First-principles data

| Formula | Symmetry | experiment | Theory | Result |
|---|---|---|---|---|
| FeSi-type RuGe | - | band gap = 0.15 eV (B20 cubic, ceramic, electrical resistivity) | HSE06+D3 | theoretical band-gap energy 0.61 eV |
| B2 LuIr | Pm-3m | - | rev-vdW-DF2 | Ir spin magnetic moment ms 0.00 Bohr magnetons |
| chalcopyrite copper indium diselenide | I-42d, tetragonal | - | PBE+D3 | elastic stiffness c33 77.3 GPa; elastic stiffness c44 30.7 GPa; elastic stiffness c66 30.4 GPa |
| cubic europium(II) fluoride | - | bulk modulus = 64.4 GPa (fluorite, single crystal, 300 K, adiabatic, from single-crystal constants, ultrasonic pulse) | r2SCANh | bulk modulus B 77 GPa |